DFT results

When Y3Ca (P4/mmm) is calculated with r2SCAN, the atomic volume is 36 A^3/atom.
We ran r2SCAN on Ag7Pd2Ba3 (R-3m) and found that its atomic volume is 23 A^3/atom.
We ran r2SCAN on Fe6TbGe6 (Cmcm) and found that its atomic volume is 14 A^3/atom. Measurements on it find a volume of 14.19 Å³/atom (diffraction).
When Ag2BrCl4 (C2/m) is calculated with r2SCAN+rVV10, the atomic volume is 25 A^3/atom.
When Y4Sb2AsS (P2/m) is calculated with r2SCAN+rVV10, the atomic volume is 26 A^3/atom.
We ran r2SCAN+rVV10 on HgBiNaCl6 (P-31c) and found that its atomic volume is 27 A^3/atom.
When Cs3KMn2Cl8 (P-3m1) is calculated with r2SCAN+U+rVV10, the atomic volume is 34 A^3/atom.
We ran r2SCAN on Ba3RbSbO6 (R-3c) and found that its atomic volume is 18 A^3/atom.
We ran r2SCAN on Ba2Sr2Ga3 (C2/m) and found that its atomic volume is 37 A^3/atom.
When InMgLa2 (P4/mmm) is calculated with r2SCAN, the atomic volume is 31 A^3/atom.
When CdTeO4 (P2/c) is calculated with r2SCAN, the atomic volume is 13 A^3/atom.
When Zr6C2N (P42/mnm) is calculated with r2SCAN, the atomic volume is 17 A^3/atom.
When Pu2CdTl3S6 (C2/m) is calculated with r2SCAN+rVV10, the atomic volume is 26 A^3/atom.
We ran r2SCAN+rVV10 on C14H19NO2 (P21) and found that its atomic volume is 9 A^3/atom.
When inverse perovskite Sr3SbN is calculated with r2SCAN+rVV10, the atomic volume is 28 A^3/atom.
We ran r2SCAN on Am3AlO5 (I4/mcm) and found that its atomic volume is 14 A^3/atom.